## Sn2S3Se, free-standing 2D crystal
SCAN results
calculated band gap E_g: 1.37 eV

## LiNbO3-type MgTiO3 (R3c)
PBE+U results
volume per atom: 10.7 Å³ per atom
experimental value: MgTiO3 (R-3): volume = 10.26 Å³/atom (diffraction)

## PdIr (#166)
PBEsol results
electronic density of states near the Fermi level (within about 0.2 eV): 1.242 states/eV per atom
mean carrier speed at the Fermi energy: 4.055 10⁵ m/s

## Si3C, (11-20) surface slab, approximately 8 Å thick
r2SCAN results
calculated band gap E_g: 0.00 eV

## WZ AlAs(10-10) slab, 6.9 Å thin film
HSE03 results
ionization potential (IP): 5.74 eV
experimental value: AlAs (F-43m): ionisation energy = 6 eV

## antifluorite Li2O(1 1 0) slab, 4.9 Å thin film
PBEsol results
remark: doubtful: it includes the strain energy of another functional's geometry
surface energy γ: 1.04 J m-2

## TaNbN2 (#187)
PET-OMat-S (machine-learned potential) results
ΔH_f: -1.09 eV per atom

## InGa2P3(0 1 0) slab (#44), 17.7 Å thin film
PBEsol results
ionization potential (IP): 5.25 eV

## AuCuSnBi(11-20) slab (#156), 4.4 Å thin film
PBEsol results
electron work function: 4.38 eV

## orthorhombic Sb2Se3 (#62)
TPSS results
calculated band gap E_g: 0.88 eV
experimental value: band gap = 1.15 eV

## L10 NiFe(1 1 0) slab (#123), 3.6 Å thin film
PET-OMat-S (machine-learned potential) results
surface energy γ: 2.45 J m-2

## ferrite (Fe), (0 0 1) surface, 5.7 Å thin film
PBEsol results
remark: doubtful: it includes the strain energy of another functional's geometry
surface energy γ: 3.03 J m-2
experimental value: Fe (δ, Im-3m): mean surface energy = 2.08 J/m² (at the melting point)

## Si(0 0 1) slab, 12.2 Å film with H-terminated surfaces
r2SCAN results
calculated band gap E_g: 1.33 eV
experimental value: bulk Si (crystalline, Fd-3m): band gap = 1.1 eV

## Hf2ZrCN2 (Imm2), (010) surface, 9.2 Å film
WC results
electron work function: 2.41 eV

## Ga3PAsSb(11-20) slab (#156), 6.1 Å thin film
BLYP results
ionization potential (IP): 4.57 eV

## Ta2W (P4/mmm), neutral W-on-Ta antisite (next to 8 Ta), 24-atom cell, W-rich
r2SCAN results
E_form: -0.20 eV

## SnBiSbTe4 (#160), free-standing 2D crystal, 2-layer stack
LDA results
cleavage energy E_cl: 0.31 J m-2

## Sr2ZnMoO6 (I4/m), Ta substituting for Mo, 1 in 4
PBEsol results
calculated widest gap in the density of states around E_F: 2.139 eV
calculated energy gap between occupied and unoccupied states: 0.000 eV
experimental value: undoped Sr2ZnMoO6 (I4/m): band gap = 2.7 eV (powder, diffuse reflectance)

## NaMnSb(1 0 0) slab (#129), 4.3 Å thin film
PBEsol results
remark: not the ground state
electron work function: 3.29 eV

## TiMoN (#156), neutral Ti_Mo, 27-atom host supercell, chemical potentials taken from the elemental phases
r2SCAN results
E_form: -1.83 eV

## c-BAs(1 1 0) slab, 6.8 Å thin film
PBEsol results
ionization potential (IP): 5.26 eV

## NbMo2 (Fmmm), (100) surface, 8.0 Å film
PET-MAD-S 1.6 (machine-learned potential) results
surface energy γ: 3.12 J m-2

## Sr2NbTiO6 (#123), neutral Va_Sr, 30-atom host supercell, chemical potentials taken from the elemental phases
r2SCAN results
remark: doubtful: it includes the strain energy of another functional's geometry
E_form: 3.44 eV

## LaRu2P2 (I4/mmm), neutral P vacancy, 25-atom cell, from the pure elements
PBE results
E_form: 3.81 eV